Simulation summary

Mg3Cu3Bi4 (space group P-43m) / r2SCAN / D_calc 6.907 g/cm^3 / mean nearest-neighbor separation 2.752 angstrom / a 6.418 angstrom / mean Bi-site bond distance (CN = 6) 2.804 angstrom
phi-AgIn2 (space group I4/mcm), -1.5% uniaxial strain along [001] / r2SCAN / D_calc 8.357 g/cm^3 / mean nearest-neighbor separation 2.919 angstrom / longest Ag bond length in the first coordination shell 2.966 angstrom / mean transverse strain ε_trans 0.557 %
GaAlAs2 (space group Cm) / r2SCAN / D_calc 4.482 g/cm^3 / mean nearest-neighbor separation 2.453 angstrom / a 14.89 angstrom / b 4.003 angstrom / lattice constant c 9.560 angstrom / β (conventional cell) 105.9 degrees
P2TeSe8 (space group C2/m) / HSE06+D3 / D_calc 3.957 g/cm^3 / mean nearest-neighbor separation 2.249 angstrom / a 10.07 angstrom / b 11.32 angstrom / lattice constant c 6.318 angstrom / β (conventional cell) 107.0 degrees
BeSe (space group P-3m1) / HSE06+D3 / D_calc 3.975 g/cm^3 / mean nearest-neighbor separation 2.213 angstrom / a 3.618 angstrom / lattice constant c 6.482 angstrom / mean Se-site bond distance (CN = 4) 2.234 angstrom; vs measured: BeSe (sphalerite, F-43m): density = 4.315 g/cm³
CoGa2S4 (space group P-3m1) / rVV10 / D_calc 3.937 g/cm^3 / mean nearest-neighbor separation 2.312 angstrom / a 3.641 angstrom / lattice constant c 12.00 angstrom / mean Co-site bond distance (CN = 6) 2.375 angstrom
AuC6F5 (space group Cmcm) / HSE06+D3 / D_calc 3.722 g/cm^3 / mean nearest-neighbor separation 1.408 angstrom / a 10.45 angstrom / b 11.28 angstrom / lattice constant c 5.512 angstrom / mean Au-site bond distance (CN = 2) 2.148 angstrom
Ge3S4Te2 (space group P-3m1) / r2SCAN+rVV10 / D_calc 5.016 g/cm^3 / mean nearest-neighbor separation 2.530 angstrom / a 3.474 angstrom / lattice constant c 19.05 angstrom / average first-shell bond length around the Ge site 2.418 angstrom
ZrIr7 (space group Fm-3m), -1% [110] uniaxial strain / r2SCAN / D_calc 20.16 g/cm^3 / mean nearest-neighbor separation 2.733 angstrom / minimum first-shell distance around Zr 2.733 angstrom / longest Zr bond length in the first coordination shell 2.763 angstrom / mean transverse strain ε_trans 0.239 %
MgSr2PdO5 (space group Immm) / r2SCAN / D_calc 5.056 g/cm^3 / mean nearest-neighbor separation 2.166 angstrom / a 3.810 angstrom / b 5.703 angstrom / lattice constant c 11.67 angstrom / mean Mg-site bond distance (CN = 10) 2.771 angstrom
CaGaNO (space group Pca2_1) / r2SCAN / D_calc 4.131 g/cm^3 / mean nearest-neighbor separation 2.022 angstrom / a 5.920 angstrom / b 7.186 angstrom / lattice constant c 5.284 angstrom / mean Ca-site bond distance (CN = 4) 2.319 angstrom
AuGaO2 (space group P6_3/mmc) / PBEsol / D_calc 10.35 g/cm^3 / mean nearest-neighbor separation 2.018 angstrom / a 3.001 angstrom / lattice constant c 12.29 angstrom / mean Au-site bond distance (CN = 2) 2.076 angstrom
Cu2HgSnSeTe3 (space group Ama2) / r2SCAN / D_calc 6.523 g/cm^3 / mean nearest-neighbor separation 2.565 angstrom / a 8.725 angstrom / b 8.712 angstrom / lattice constant c 12.17 angstrom / mean Hg-site bond distance (CN = 4) 2.812 angstrom
Cu2SnP2 (space group I-42d) / r2SCAN / D_calc 5.604 g/cm^3 / mean nearest-neighbor separation 2.334 angstrom / a 6.778 angstrom / lattice constant c 7.940 angstrom / mean Sn-site bond distance (CN = 4) 2.524 angstrom
Ag2PtF6 (space group P-3m1) / PBEsol / D_calc 7.662 g/cm^3 / mean nearest-neighbor separation 2.083 angstrom / a 5.650 angstrom / lattice constant c 4.113 angstrom / mean Ag-site bond distance (CN = 12) 2.708 angstrom
Cs2CuAsCl6 (space group Fm-3m) / PBEsol / D_calc 4.080 g/cm^3 / mean nearest-neighbor separation 2.697 angstrom / a 10.02 angstrom
GaBiS2 (space group R-3m) / r2SCAN / D_calc 5.973 g/cm^3 / mean nearest-neighbor separation 2.867 angstrom / a 4.071 angstrom / lattice constant c 19.92 angstrom / mean S-site bond distance (CN = 6) 2.878 angstrom
BaLi4GeSi2 (space group P4/mmm) / PBEsol / D_calc 2.874 g/cm^3 / mean nearest-neighbor separation 2.651 angstrom / a 4.507 angstrom / lattice constant c 8.359 angstrom / mean Li-site bond distance (CN = 4) 2.723 angstrom
RuPd3Co2Si3 (space group Amm2) / r2SCAN / D_calc 8.706 g/cm^3 / mean nearest-neighbor separation 2.385 angstrom / a 3.623 angstrom / b 10.43 angstrom / lattice constant c 6.283 angstrom / mean Co-site bond distance (CN = 12) 2.619 angstrom
stillwellite-type SrBPO5 / r2SCAN / D_calc 3.747 g/cm^3 / mean nearest-neighbor separation 1.611 angstrom / a 6.860 angstrom / lattice constant c 6.830 angstrom / mean Sr-site bond distance (CN = 10) 2.713 angstrom; vs measured: density = 3.699 g/cm³ (trigonal, X-ray density), a = 6.885 Å
LiBiO3 (space group R3c) / PBEsol / D_calc 7.531 g/cm^3 / mean nearest-neighbor separation 2.027 angstrom / a 5.324 angstrom / lattice constant c 14.23 angstrom / mean Bi-site bond distance (CN = 6) 2.126 angstrom
YTiMoIr2 (space group I-4m2) / r2SCAN / D_calc 10.66 g/cm^3 / mean nearest-neighbor separation 2.673 angstrom / a 4.304 angstrom / lattice constant c 10.38 angstrom / mean Mo-site bond distance (CN = 4) 2.515 angstrom
B2 RhAl (space group Pm-3m), -2% isotropic strain within the (110) plane / r2SCAN / D_calc 8.383 g/cm^3 / mean nearest-neighbor separation 2.527 angstrom / minimum first-shell distance around Al 2.527 angstrom / longest Al bond length in the first coordination shell 2.587 angstrom / strain component in the direction normal to (110) 1.470 %; vs measured: unstrained RhAl (Pm-3m): density = 8.1 g/cm³ (X-ray)
Ni6Se (space group R-3m) / r2SCAN / D_calc 9.180 g/cm^3 / mean nearest-neighbor separation 2.359 angstrom / a 3.973 angstrom / lattice constant c 17.12 angstrom / mean Ni-site bond distance (CN = 14) 2.597 angstrom
ZrIr2Au (space group P4/mmm) / r2SCAN / D_calc 17.22 g/cm^3 / mean nearest-neighbor separation 2.816 angstrom / a 4.097 angstrom / lattice constant c 3.864 angstrom / mean Au-site bond distance (CN = 12) 2.843 angstrom
NbMoMgC (space group P-3m1) / r2SCAN / D_calc 6.149 g/cm^3 / mean nearest-neighbor separation 2.353 angstrom / a 3.105 angstrom / lattice constant c 14.57 angstrom / mean Mg-site bond distance (CN = 12) 3.079 angstrom
Co8NiIr (space group P3m1) / PBEsol / D_calc 10.98 g/cm^3 / mean nearest-neighbor separation 2.429 angstrom / a 2.519 angstrom / lattice constant c 19.88 angstrom / mean Ir-site bond distance (CN = 12) 2.555 angstrom
NiAuPd3Ga (space group P-6m2) / r2SCAN / D_calc 12.05 g/cm^3 / mean nearest-neighbor separation 2.558 angstrom / a 4.408 angstrom / lattice constant c 5.281 angstrom / mean Ga-site bond distance (CN = 11) 2.731 angstrom
Ni2SnCuIn2 (space group P-6m2) / r2SCAN / D_calc 8.499 g/cm^3 / mean nearest-neighbor separation 2.623 angstrom / a 4.581 angstrom / lattice constant c 5.690 angstrom / mean Sn-site bond distance (CN = 11) 2.912 angstrom
Nb3VS6Se2 (space group P3m1) / rVV10 / D_calc 4.625 g/cm^3 / mean nearest-neighbor separation 2.498 angstrom / a 3.374 angstrom / lattice constant c 24.76 angstrom / mean Nb-site bond distance (CN = 6) 2.523 angstrom
MgZrPd2 (space group P4/mmm) / r2SCAN / D_calc 7.809 g/cm^3 / mean nearest-neighbor separation 2.824 angstrom / a 3.232 angstrom / lattice constant c 6.683 angstrom / shortest distance between palladium and a neighbouring atom 2.818 angstrom
monoclinic AgSbS2 (space group C2/c), initialized in the C2 phase / r2SCAN / D_calc 5.043 g/cm^3 / mean nearest-neighbor separation 2.455 angstrom / a 12.78 angstrom / b 4.617 angstrom / lattice constant c 13.26 angstrom / β (conventional cell) 98.62 degrees; vs measured: density = 5.26 g/cm³ (miargyrite), a = 12.859, c = 13.227 Å (295 K, powder XRD, on the paper's own axes)